First-principles data

We ran r2SCAN on IrPd₅GeSi₂ (space group No. 38) (biaxially strained by +3% in the (010) plane, cell otherwise fixed) and found that its density of states within about 0.2 eV of the Fermi level is 0.344 states/eV per atom, its energy relative to the unstrained cell is 24.34 meV/atom and its mean in-plane stress, positive in tension is 8.440 GPa.

We ran PBE on SnSi₅C₆ (space group No. 156) (under biaxial strain of -0.8% in the (0001) plane) and found that its hole mass (harmonic mean over directions) is 0.614 m_e, its energy relative to the unstrained cell is 2.365 meV/atom and its mean in-plane stress, positive in tension is -4.135 GPa.

We ran rev-vdW-DF2 on AlInPSb (space group No. 156) (under biaxial strain of -3% in the (112̄0) plane) and found that its density of states within about 0.2 eV of the Fermi level is 0.110 states/eV per atom, its energy relative to the unstrained cell is 14.37 meV/atom and its mean in-plane stress, positive in tension is -2.679 GPa.

When InAuSe₂ (space group No. 156) is calculated with PBE, the volume is 30.0 Å³/atom.

We ran PBEsol on Li₂HCl (space group No. 166) (+3% uniaxial deformation along [11̄00], cell otherwise fixed) and found that its static dielectric constant is 20.5.

When δ2-molybdenum mononitride (under biaxial strain of +1.5% in the (0001) plane) is calculated with PBEsol, the density of states within about 0.2 eV of the Fermi level is 0.470 states/eV per atom, the mean Fermi velocity is 6.947 10⁵ m/s, the energy relative to the unstrained cell is 8.833 meV/atom and the mean in-plane stress, positive in tension is 9.993 GPa.

When MoWSe₄ (space group No. 164) (under biaxial strain of +4.5% in the (0001) plane) is calculated with PBE+D3(BJ), the calculated band gap is 0.39 eV. Experiment gives Mo0.5W0.5Se2 (monolayer, P63/mmc) an optical gap of 1.57 eV (monolayer, 300 K, photoluminescence).

When Mg₃Sb₂As₂P₂ (space group No. 35) is calculated with r2SCAN, the density of states within about 0.2 eV of the Fermi level is 0.227 states/eV per atom.

We ran PBEsol on Hf3GeO8 (space group Pmm2) and found that its lattice constant a is 3.486 Å, its lattice constant b is 7.027 Å, its lattice constant c is 5.247 Å, its density is 9.511 g/cm³, its mean distance to the nearest neighbour is 1.949 Å and its shortest distance from Ge to its first shell of neighbours is 1.832 Å.

When tetragonal palladium oxide is calculated with PBEsol, the lattice constant a is 3.035 Å, the lattice constant c is 5.337 Å, the density is 8.270 g/cm³ and the mean distance to the nearest neighbour is 2.021 Å. Measurements on it find a = 3.043 Å (tetragonal) and a density of 8.31 g/cm³.

We ran GW (G₀W₀@PBE) on wurtzite magnesium telluride (4 GPa) and found that its calculated smallest direct gap is 4.187 eV. Experiment gives MgTe (β, wurtzite, P63mc) at ambient pressure a band gap of 3.49 eV (direct).

When Zn₂SrSb₂ (space group No. 164) is calculated with LDA, the calculated band gap is 0.00 eV. Measurements on it find a band gap of 0.27 eV (polycrystal, thermal gap from the Seebeck maximum).

We ran AM05 on CuZrSi₂ (space group No. 129) and found that its volume is 15.1 Å³/atom.

When NiAs-type scandium monotelluride (space group No. 194) (biaxially strained by +3% in the (0001) plane, cell otherwise fixed) is calculated with PET-OMat-S (machine-learned potential) (remark: without LO-TO splitting), the highest zone-center phonon frequency is 193 cm-1.

When Ba2ZrPbO6 (space group I4/m) (+1.6% biaxial strain in the (001) plane) is calculated with PBEsol, the mean electron effective mass is 0.37 m_e.

We ran rev-vdW-DF2 on β-indium monoselenide and found that its shear modulus (Hill average) is 13.47 GPa, its Young's modulus (Hill average) is 34.43 GPa, its elastic constant C11 is 60.66 GPa, its elastic constant C12 is 19.67 GPa and its elastic constant C13 is 11.47 GPa.

When Al₃GaMg₂O₈ (space group No. 8) (under uniaxial strain of +1.5% in the [010] direction) is calculated with mBJ, the hole mass (harmonic mean over directions) is 1.797 m_e.

We ran GW (G₀W₀@PBE) on CaSrO₂ (space group No. 187) and found that its calculated band gap is 4.86 eV.

We ran BLYP on thorium titanate (space group No. 15) (under uniaxial strain of +1% in the [010] direction) and found that its mean electron effective mass is 3.20 m_e.

We ran EAM (force field) on CoFe₆ (space group No. 12) (under biaxial strain of -0.8% in the (001) plane) and found that its energy relative to the unstrained cell is 1.774 meV/atom and its mean in-plane stress, positive in tension is -3.091 GPa.

We ran PBE on TaSrSbO₆ (space group No. 216) (in the unit cell of CaTaSbO₆) and found that its calculated smallest direct gap is 2.275 eV.

When LaTaO4 (space group I-4m2) is calculated with PET-MAD-S 1.6 (machine-learned potential), the volume is 16.2 Å³/atom. Measurements on LaTaO4 (Cmc21) find a volume of 13.63 Å³/atom (diffraction).

We ran EAM (force field) on L1₀-ordered AgAu (under uniaxial strain of +1.5% in the [100] direction) (remark: without LO-TO splitting) and found that its highest zone-center phonon frequency is 157 cm-1.

We ran SevenNet-l3i5 (machine-learned potential) on TiPd₂PtSi₄ (space group No. 6) (remark: doubtful: it relaxed to a cell whose proportions differ from the given one's by over 8%; without LO-TO splitting) and found that its highest zone-center phonon frequency is 380 cm-1.